Simulation summary

At the SevenNet-l3i5 (machine-learned potential) level, ilmenite-type MnGeO3 (R-3) (under uniaxial strain of -3.6% in the [0001] direction, other dimensions fixed) shows an energy relative to the unstrained cell of 11.40 meV/atom and a uniaxial stress, positive in tension of -9.454 GPa. At the LDA level, MgAl2S2Se2 (R-3m) (-2.4% biaxial strain in the (0001) plane) shows a volume of 21.1 Å³ per atom. At the PBEsol level, Cd5S4Se (R3m) shows a density of 5.016 g/cm³, a mean distance to the nearest neighbour of 2.536 Å, a lattice constant a of 4.161 Å, a lattice constant c of 50.95 Å and a mean distance from the Cd site to its 4 nearest neighbours of 2.549 Å. According to GW (G0W0@PBE), SnGeSe2 (Cm) (remark: doubtful: the gap is so narrow that the bands may be crossed or inverted) has a theoretical band gap of 0.04 eV. At the HSE06@PBE level, PbZrO3 (Amm2) (+1% biaxial strain in the (001) plane) shows a theoretical band gap of 3.68 eV. According to revPBE, beta-Si3N4 (starting from the P63 structure) has a theoretical band gap of 4.38 eV. When Si3N4 (amorphous) is measured, the band gap is 5.0 eV (stoichiometric). According to PBEsol, anti-Ruddlesden–Popper Ba4As2O (I4/mmm) has a bulk modulus of 43 GPa. According to WC, MoSn3S8 (R-3m) (remark: not the ground state) has a density of states within about 0.4 eV of the Fermi level of 0.433 states/eV per atom, a spin polarisation near the Fermi level of 24.21 % and a largest spin moment on one atom of 0.981 μB. At the B3LYP level, cubic K2SiF6 (biaxially strained by +1% in the (001) plane) shows a theoretical smallest direct gap of 9.500 eV. As measured, unstrained K2SiF6 (Fm-3m) has an optical gap of 9.6 eV (powder, 7.3 K, exciton peak in synchrotron VUV luminescence excitation spectrum). At the MACE-MPA-0 (machine-learned potential) level, In5AlN6 (R3) shows an energy of formation of -0.20 eV per atom. At the PBEsol level, BaSrGe2O6 (P4/mmm) shows a density of 6.713 g/cm³, a mean distance to the nearest neighbour of 2.078 Å, a lattice constant a of 3.865 Å, a lattice constant c of 7.720 Å and a mean distance from the Ge site to its 6 nearest neighbours of 1.932 Å. According to PBEsol, RhHgPb4 (I422) (+0.75% uniaxial strain along [100]) has a density of states within about 0.2 eV of the Fermi level of 0.582 states/eV per atom.